Computed values

Calculations on MnVO2S2 in Pm, #6 with PBE yield a magnetization M of 0.6 Bohr magnetons per atom. With LDA, we obtain for rock-salt ZnS in Fm-3m (remark: without LO-TO splitting) a highest Γ-point phonon frequency of 113 1/cm. In the lab, ZnS (F-43m) shows a highest zone-centre phonon of 276.9 cm⁻¹ (inelastic neutron scattering at room temperature). With PBE, we obtain for PtNi3Si4 in P21 (+3% uniaxial strain along [001]) a largest Si–ligand distance in the first coordination shell of 2.860 angstrom and an average strain perpendicular to the loading direction of -1.156 %. With rev-vdW-DF2, we obtain for ordered Ge0.5Sn0.5O in P4mm, #99 a mean atomic volume of 16 Å³/atom. Calculations on Ru3ZrN4 in C2/m with WC (remark: doubtful: it includes the strain energy of another functional's geometry) yield a ΔEf of -0.1 eV/atom. Calculations on KSrAl7Ge in P4mm, #99 with rSCAN (remark: doubtful) yield a density of states N(E) averaged over approximately EF ± 0.2 eV of 0.271 states/eV per atom. With Stillinger-Weber (force field), we obtain for Cd3HgS3Se in Pm, #6 a Hill shear modulus of 34.42 GPa and a Young's modulus (Voigt–Reuss–Hill average) of 86.63 GPa. With MACE-MPA-0 (machine-learned potential), we obtain for LaMnMg2 in P4/mmm a lowest optical-branch frequency at the BZ center (negative for an imaginary mode) of 61.35 1/cm. Calculations on Ge2ZrTiO6 in I4mm, #107 with PBE0 yield a calculated band gap Eg of 3.2 eV. With GFN1-xTB (tight binding), we obtain for wurtzite Si0.5Ge0.5 in P63mc, #186 a relative energy E_rel (reference: I-4m2 structure) of -410.6 meV/atom. With PBE, we obtain for HfZrO4 in I-4m2 (remark: doubtful) a directionally averaged hole effective mass (harmonic mean) of 1.148 m_e. With r²SCAN, we obtain for Hf2ZrNbO8 in Cmmm, #65 (remark: doubtful) a density of states N(E) averaged over approximately EF ± 0.4 eV of 0.326 states/eV per atom. Calculations on Zr2HfCN2 in P3m1, #156 with MACE-MPA-0 (machine-learned potential) yield a lowest optical-branch frequency at the BZ center (negative for an imaginary mode) of 106.5 1/cm. Calculations on Li3Cd in Fm-3m, #225 (uniaxial strain ∥ [111]: +1.5%, transverse dimensions constant) with PBEsol yield an average nearest-neighbour interatomic distance of 2.847 angstrom, a smallest first-neighbour distance of lithium of 2.847 angstrom and a largest Li–ligand distance in the first coordination shell of 2.889 angstrom. Calculations on Lu3InN4 in I4/mmm with PBE yield a directionally averaged hole effective mass (harmonic mean) of 0.302 m_e. With r²SCAN, we obtain for CsCl-type PtMn (remark: not the ground state) a magnetization M of 2.3 Bohr magnetons per atom. With PET-OMat-S (machine-learned potential), we obtain for NiIn2 in P-3m1, #164 a ΔEf of 0.1 eV/atom. With PBE, we obtain for Zn4S2SeTe in P1, #1 (P1 configuration, 58% heteroatomic pairs) a mean atomic volume of 23 Å³/atom. With SevenNet-0 (machine-learned potential), we obtain for In2AlN3 in Cmc21, #36 a mean atomic volume of 14 Å³/atom. Calculations on antiperovskite La3InN in Pm-3m (-3% biaxial strain in the (001) plane, other dimensions held) with r²SCAN yield a density of states N(E) averaged over approximately EF ± 0.2 eV of 0.441 states/eV per atom, a strain energy of 28.54 meV/atom and a ⟨σ∥⟩ (tension positive) of -5.959 GPa. Calculations on TiO2 in P42/nmc, #137 (at the lattice parameters of ZrO2) with GLLB-SC yield a calculated smallest valence-to-conduction band gap at the same k-point of 3.762 eV. When unstrained TiO2 (anatase, I41/amd) is measured, the smallest direct gap is 3.5 eV. With PBEsol, we obtain for AgNbN2 in R-3m, #166 a calculated smallest valence-to-conduction band gap at the same k-point of 1.055 eV. Calculations on AlGaO3 in R-3 (+3% biaxial strain in the (0001) plane) with PBEsol yield a calculated band gap Eg of 3.4 eV. When AlGaO3 (alloy, R-3c) is measured, the band gap is 6.45 eV (film, XPS energy-loss onset). With PBE, we obtain for Co2GaAl in P4/mmm (+1.6% biaxial strain in the (100) plane, other dimensions held) an average nearest-neighbour interatomic distance of 2.507 angstrom, a smallest first-neighbour distance of cobalt of 2.506 angstrom and a largest Co–ligand distance in the first coordination shell of 2.511 angstrom. With PBE0@PBE, we obtain for CdZn5S6 in P3m1, #156 a calculated band gap Eg of 3.3 eV. With LDA, we obtain for Sc2Ge2Te5 in P-3m1, #164 a calculated smallest valence-to-conduction band gap at the same k-point of 0.804 eV. With HSE06@PBE, we obtain for Ga6NP5 in C222, #21 a calculated smallest valence-to-conduction band gap at the same k-point of 1.501 eV. Calculations on CaNaO2 in P4/mmm, #123 with PBE+D4 yield a ΔEf of -1.9 eV/atom. With PET-OMat-S+D3(BJ) (machine-learned potential), we obtain for CuPt-ordered Ga0.5Al0.5As in R3m, #160 (uniaxial [0001] strain of -1.5%) a mean atomic volume of 23 Å³/atom. Calculations on Sc2AlGaO6 in R3, #146 (ε_biax = -1.2% in the (0001) plane) with SevenNet-l3i5 (machine-learned potential) yield a mean atomic volume of 10 Å³/atom. Calculations on HfZr3O8 in P-4m2 (+2.4% uniaxial strain along [110], other dimensions held) with PBEsol yield a conduction-band effective mass of 0.79 m_e. Calculations on Al3PAs2 in I-4m2, #119 (uniaxial [100] strain of -0.75%) with PBE yield a total (electronic + ionic) dielectric constant of 11.